1. Ba₂LaRuO₆ (R3̄): DFT (LDA) largest local magnetic moment (spin contribution) 1.426 μB [experimental value: Ba2LaRuO6 (P-1): ordered moment = 1.96 μB (powder, for Ru, neutron diffraction)]
2. Sb₂Ge₃O₉, Si(Ge) center in a sheet, substituted fraction x = 1/6: revTPSS IP 6.43 eV
3. (100) chalcostibite copper antimony disulfide surface, t_film = 15.0 Å: r2SCAN+rVV10 conduction band minimum below the vacuum level 4.84 eV [experimental value: CuSbS2 (Pnma): electron affinity = 3.43 eV (XPS)]
4. (112̄0) GaAlP₂ surface (P3m1), t_film = 7.8 Å: PBE0@PBE conduction band minimum below the vacuum level 3.33 eV
5. Zr₂SSe₃ (Cm), two-dimensional (2D) nanosheet, 2-layer slab: rev-vdW-DF2 calculated minimum direct band gap 0.449 eV
6. InCl (Cmcm), (001) surface, 6.7 Å film: rSCAN conduction band minimum below the vacuum level 3.17 eV
7. W₃MoS₆Se₂ (Cm), S(Se)⁰ center (next to 3 W), 36-atom cell, chemical potentials of the pure elements: PET-OMAD-S+D3(BJ) (machine-learned potential) E_form -0.68 eV
8. CdMgZn4O6 (R3): MACE-MPA-0 (machine-learned potential) formation energy per atom -1.69 eV per atom
9. (112̄0) Ta₂AsP surface (P6̄m2), t_film = 10.0 Å: DFT-PBE electron work function 4.19 eV
10. Ga2Al2P3As (Cm), Ge substituting for As, 1 in 4: DFT-PBE calculated largest gap near E_F 1.054 eV, calculated E_LUMO − E_HOMO 0.000 eV
11. RhAl₃ (Pm3̄m), Vac(Rh)⁰ center, 32-atom supercell: DFT-PBEsol mean outward displacement of first-shell atoms from the defect site -0.007 Å, largest displacement of a host atom 0.024 Å
12. ZnO (zinc oxide) (P4₂/mnm), P(O) center, substituted fraction x = 1/16: DFT-r2SCAN net spin magnetisation per cell 1 μB, largest local magnetic moment (spin contribution) 0.282 μB